Calculated properties

| Compound | Space group | Case | Method | Remark | Calculated minimum direct energy gap [eV] | expt. |
|---|---|---|---|---|---|---|
| thallium lead triiodide | Cmcm | r2SCAN+rVV10 optimized structure | r2SCAN0 | - | 3.69 | band gap = 2.23 eV (powder, 295 K, diffuse reflectance) |
| ferrosilite (iron(II) metasilicate) | Pbca | - | BLYP | - | 0.45 | - |
| cubic dimagnesium germanide | - | - | rVV10 | - | 0.82 | smallest direct gap = 1.6 eV (fluorite, Γ15 to Γ1 transition, from optical spectra) |
| sillenite-type Bi₁₂TiO₂₀ | - | r2SCAN-optimized structure | r2SCANh | - | 3.93 | - |
| dilithium metasilicate | Cmc2₁ | r2SCAN-optimized structure | DD-r2SCANH | - | 9.96 | - |
| calcium tantalum oxynitride | Pmc2₁ | r2SCAN-optimized structure | G0W0 from PBE | - | 2.81 | CaTaO2N (alloy, Pnma): band gap = 2.6 eV |
| iron(III) oxychloride | Pmmn | - | LAK | - | 1.77 | - |
| CsLu7Se11 | Cmce | on the r2SCAN+rVV10 structure | B3LYP | - | 2.81 | - |
| barium manganese arsenide | I4/mmm | r2SCAN-optimized structure | GLLB-SC | - | 1.62 | - |
| zirconium(III) iodide | Pmmn | - | revPBE | it relaxed far from the starting structure | 0.34 | - |
| calcium boride | Pm3̄m | - | B3LYP | - | 0.93 | band gap = 1.0 eV (at X point, approximate, ARPES) |
| monoclinic gallia | - | r2SCAN-optimized structure | G0W0 from HSE06 | - | 5.43 | smallest direct gap = 4.9 eV (β, ARPES) |
| H3PO4 | P21/c | - | BLYP | it relaxed far from the starting structure | 6.01 | - |
| CdI2-type vanadous chloride | - | - | r2SCAN-L | - | 2.20 | - |
| B3 Ca5 F1 O9 | Cm | - | DFT (PBEsol) | - | 4.29 | - |
| As2 Mn2 Zn1 | P3̄m1 | r2SCAN-optimized structure | CAM-B3LYP | - | 3.66 | - |